[PBE] trigonal HgBe3S3Se (space group P3m1) (remark: without LO-TO splitting): top optical phonon = 617 cm-1
[PBE] cubic Hg2O (space group Pn-3m), using the Ag2O cell parameters: lowest optical phonon at the zone centre (negative if imaginary) = -90.71 cm⁻¹
[PBE] cubic ScAl3N4 (space group Pm-3m): volume = 9.4 Å³/atom
[PBEsol+D3(BJ)] trigonal MgAl2SiO6 (space group P-3m1), biaxially strained by -3% in the (0001) plane: mean electron mass = 0.47 m_e
[rev-vdW-DF2] monoclinic WMoO6 (space group P2_1/m), under uniaxial strain of -3% in the [001] direction, other dimensions fixed: theoretical band gap = 1.14 eV
[PET-OMAD-S (machine-learned potential)] monoclinic Ta2N2PI (space group Pc) (remark: without LO-TO splitting): top optical phonon = 736 cm-1
[optB88-vdW] hexagonal SrO (space group P6_3/mmc): volume = 17.1 Å³/atom; vs measured: SrO (Fm-3m): volume = 17.18 Å³/atom (diffraction)
[PBE] B31 NiSi, at p = 2 GPa: density of states within about 0.2 eV of the Fermi level = 0.237 states/eV per atom
[r²SCAN+rVV10] tetragonal ZrTi4N5 (space group I4/m): theoretical band gap = 0.00 eV
[PBEsol] Sr2ZrHfS6 (space group P-3m1), at 4.5 GPa: lattice constant a = 6.468 Å, lattice constant c = 5.946 Å, density = 4.914 g/cm³, mean distance to the nearest neighbour = 2.637 Å, mean distance from the Hf site to its 6 nearest neighbours = 2.484 Å
[PBEsol] monoclinic Zr2NbCN2 (space group Pm): lattice constant a = 5.246 Å, lattice constant b = 2.995 Å, lattice constant c = 5.404 Å, density = 6.970 g/cm³, mean distance to the nearest neighbour = 2.177 Å
[optB86b-vdW] tetragonal Fe2PtPd (space group P4/mmm), biaxially strained by -2% in the (100) plane: volume = 13.3 Å³/atom